{"compound": "Mn2NiAuSb2", "space_group": "R3m", "method": "RPBE", "DOS within ~0.2 eV of E_F [states/eV per atom]": 0.260, "degree of spin polarisation around E_F [%]": 34.86, "max. atomic spin moment m_s [Bohr magnetons]": 4.024}
{"compound": "tetragonal Cu6SbSn", "space_group": "P4/mmm, #123", "method": "PBE", "DOS within ~0.2 eV of E_F [states/eV per atom]": 0.291}
{"compound": "monoclinic IrPt2NiSi4", "space_group": "Pm, #6", "method": "PBE", "DOS within ~0.2 eV of E_F [states/eV per atom]": 0.246}
{"compound": "tetragonal LaCoMnSi2", "space_group": "I-4m2, #119", "method": "PBEsol", "DOS within ~0.2 eV of E_F [states/eV per atom]": 0.757, "degree of spin polarisation around E_F [%]": -24.13, "max. atomic spin moment m_s [Bohr magnetons]": 0.637}
{"compound": "Cu3Au-type TaIr3", "method": "LDA", "DOS within ~0.2 eV of E_F [states/eV per atom]": 0.360, "mean Fermi velocity ⟨v_F⟩ [10⁵ m/s]": 6.224}
{"compound": "cubic Mn3ZnC", "space_group": "Pm-3m, #221", "method": "PBEsol", "DOS within ~0.2 eV of E_F [states/eV per atom]": 0.998, "degree of spin polarisation around E_F [%]": -24.75, "max. atomic spin moment m_s [Bohr magnetons]": 1.956, "directionally averaged bare plasma frequency [eV]": 3.135, "orientation-averaged ρλ product [10⁻¹⁶ Ω m²]": 9.958, "observed": "ordered moment = 1.3 μB (powder, for Mn, 295 K, neutron diffraction)"}
{"compound": "orthorhombic Au4PdIn2Sn", "space_group": "Pmm2, #25", "method": "revPBE", "remark": "doubtful: the k-mesh, or the interpolation on it, may be too coarse", "DOS within ~0.2 eV of E_F [states/eV per atom]": 0.316}
{"compound": "cubic Al", "space_group": "I-43d, #220", "method": "PBEsol", "remark": "doubtful", "DOS within ~0.2 eV of E_F [states/eV per atom]": 0.399}
{"compound": "rhombohedral ZrTaCSi", "space_group": "R3m, #160", "method": "LDA", "DOS within ~0.2 eV of E_F [states/eV per atom]": 0.643, "mean Fermi velocity ⟨v_F⟩ [10⁵ m/s]": 3.976}
{"compound": "orthorhombic InSbS4", "space_group": "Cmmm, #65", "system": "P = 2 GPa", "method": "PBE+D3(BJ)", "remark": "doubtful", "DOS within ~0.2 eV of E_F [states/eV per atom]": 0.224}
{"compound": "tetragonal Ni4MnGe3", "space_group": "I4/mmm, #139", "method": "PBE", "remark": "doubtful", "DOS within ~0.2 eV of E_F [states/eV per atom]": 1.175}
{"compound": "rhombohedral NiAgAl2", "space_group": "R3m, #160", "system": "under biaxial strain of +3% in the (0001) plane", "method": "PBEsol", "DOS within ~0.2 eV of E_F [states/eV per atom]": 0.515, "mean Fermi velocity ⟨v_F⟩ [10⁵ m/s]": 5.313, "average in-plane normal stress (+ tensile, − compressive) [GPa]": 5.077}
{"compound": "TaNbN", "space_group": "P4/nmm", "system": "-1.6% uniaxial strain along [110]", "method": "PBE", "DOS within ~0.2 eV of E_F [states/eV per atom]": 0.568}
{"compound": "monoclinic PdIn4", "space_group": "C2/m, #12", "method": "WC", "DOS within ~0.2 eV of E_F [states/eV per atom]": 0.374}
{"compound": "orthorhombic La3Sc", "space_group": "Imm2, #44", "system": "+1.2% strain applied along the [010] axis", "method": "PBEsol", "remark": "doubtful: the average over energy may be far from the value at the Fermi level itself, and can even change the other way", "DOS within ~0.2 eV of E_F [states/eV per atom]": 1.705}
{"compound": "tetragonal MnCoPd3Ni3", "space_group": "P-4m2, #115", "system": "under biaxial strain of -0.5% in the (001) plane", "method": "PBE", "DOS within ~0.2 eV of E_F [states/eV per atom]": 1.012, "degree of spin polarisation around E_F [%]": -70.55, "max. atomic spin moment m_s [Bohr magnetons]": 3.617}